Computed values

compound & symmetry & system & theory & volume [Å³ per atom] & experimental value \\
\hline
La₄S₂TeSeH₄ & C2/m, monoclinic & biaxially strained by +1.5% in the (010) plane & r²SCAN & 20.2 & - \\
ScCo₂ZnGe₂ & P3̄m1, trigonal & - & LDA & 13.6 & - \\
LiH₂N & Cm, monoclinic & - & PET-OMAD-S (machine-learned potential) & 7.5 & LiH2N (I-4): volume 8.15 Å³/atom (diffraction) \\
TlInPbBr₂I₂ & Cm, monoclinic & - & r²SCAN+rVV10 & 37.5 & - \\
Nb₂TiMo₃ & Cmm2, orthorhombic & - & r²SCAN & 16.5 & - \\
HfV₂N & P4/nmm, tetragonal & - & PBEsol & 12.5 & - \\
Hg₄Se₃S & Amm2, orthorhombic & at 1 GPa & Stillinger-Weber (force field) & 28.8 & - \\
BaMg₄Ga₂Pb & P4/mmm, tetragonal & - & r²SCAN & 26.1 & - \\
Mg₂HgZnS₄ & P3m1, trigonal & - & MACE-MPA-0 (machine-learned potential) & 23.4 & - \\
FrAgCuPo₂ & I4̄m2, tetragonal & - & PBEsol & 31.9 & - \\
PdSnS₂ & R3̄m, rhombohedral & - & SG4 & 18.0 & - \\
Sr₄SeTe₃ & Cmmm, orthorhombic & - & PBEsol & 34.6 & - \\
Ca₄Au₄AsP₃ & Fmm2, orthorhombic & - & PBEsol & 20.9 & - \\
Ba₂Ir₂CoRhB₄ & C222, orthorhombic & - & BEEF-vdW & 17.3 & - \\
CoPt₂Ni & P2/m, monoclinic & biaxially strained by +2.4% in the (001) plane & PBEsol & 13.5 & - \\
KMg4PAs2 & P4/mmm & - & PET-MAD-S 1.6+D3(BJ) (machine-learned potential) & 24.0 & - \\
SrAg₂GaIn & Imm2, orthorhombic & - & r²SCAN & 23.6 & - \\
CaS₂ & I4/mcm, tetragonal & - & rMS-RPBEl & 22.0 & - \\
In₂AlGaS₄ & Cm, monoclinic & - & r²SCAN & 24.0 & - \\
NiAu₃ & P4/mmm, tetragonal & - & r²SCAN & 15.7 & - \\
WRuPtNi & I4̄m2, tetragonal & - & r²SCAN+rVV10 & 13.6 & - \\
Sc₂Te₃ & R3̄, rhombohedral & - & r²SCAN+D3(BJ) & 29.8 & Sc2Te3 (Fddd): volume 29.41 Å³/atom (298 K, diffraction) \\
CaAuO₂ & C2/m, monoclinic & - & AM05 & 13.9 & - \\
Ti₂AgGa & Fm3̄m, cubic & - & r²SCAN & 16.4 & - \\
KRb₃Tl₄S₄ & P3m1, trigonal & - & BEEF-vdW & 36.8 & - \\
GeBiSe₃ & R3̄, rhombohedral & - & MACE-MPA-0+D3(BJ) (machine-learned potential) & 27.5 & - \\
CsRbLi₄BiSb & Pmm2, orthorhombic & at 2 GPa & HSE06 & 28.5 & - \\
Hf4AlPb & I422 & - & r²SCAN & 21.5 & - \\
ZrMoN & P4/nmm & +1% uniaxial strain along [110] & r²SCAN & 13.5 & - \\
NiCu₃Al₄ & P4/mmm, tetragonal & - & HSE06 & 12.8 & - \\
TaRh2Ga & P4/mmm & - & AM05 & 14.3 & - \\
Zn₂GaPN₄ & I4̄, tetragonal & - & r²SCAN+rVV10 & 10.5 & - \\